DFT results

We ran r²SCAN+D3(BJ) on HfSeHBr (space group R3m, rhombohedral) and found that its volume is 18.6 Å³/atom.

When γ-GaSe (space group R3m, rhombohedral) (uniaxial strain ∥ [1$\bar{1}$00]: +2.4%) is calculated with r²SCAN+D3(BJ), the volume is 24.8 Å³/atom. Experiment gives unstrained GaSe (P63/mmc) a volume of 24.13 Å³/atom (diffraction).

We ran PBEsol+D3(BJ) on LaAu$_2$Li$_2$ (space group I4/mmm, tetragonal) (+1.6% isotropic strain within the (001) plane) and found that its volume is 19.7 Å³/atom.

We ran PBEsol on CrHfCN (space group Fdd2, orthorhombic) (remark: doubtful: it relaxed to a cell whose proportions differ from the given one's by over 8%) and found that its volume is 10.4 Å³/atom.

We ran WC on SrSnO$_3$ (space group Imma, orthorhombic) and found that its volume is 13.5 Å³/atom. In experiments on SrSnO3 (Pnma), the volume is 13.13 Å³/atom (diffraction).

When EuHCl (space group P4/nmm, tetragonal) (uniaxial strain ∥ [110]: -0.5%) is calculated with r²SCAN, the volume is 18.6 Å³/atom.

We ran HSE06 on 21H-SiC (+1% isotropic strain within the (0001) plane) and found that its volume is 10.5 Å³/atom. In experiments on unstrained SiC (R3m), the volume is 10.35 Å³/atom (diffraction).

When MgHg$_5$S$_6$ (space group C222, orthorhombic) is calculated with PET-MAD-S 1.6 (machine-learned potential), the volume is 25.6 Å³/atom.

When La2TiN2Te2 (space group I4/mmm) is calculated with r²SCAN, the volume is 21.9 Å³/atom.

We ran PBEsol on Cd$_3$ZnS$_3$Te (space group P3m1, trigonal) (uniaxial strain ∥ [11$\bar{2}$0]: +1%) and found that its volume is 25.6 Å³/atom.

When Ta3NbW2Co2 (space group Pmm2) is calculated with HSE12s (remark: doubtful: a missing or small moment may come from starting with too little spin, or none), the volume is 15.6 Å³/atom.

We ran SevenNet-l3i5 (machine-learned potential) on Rb$_2$PdHg$_2$Cl$_8$ (space group C2/m, monoclinic) and found that its volume is 31.3 Å³/atom. Experimentally, it has a volume of 27.85 Å³/atom (diffraction).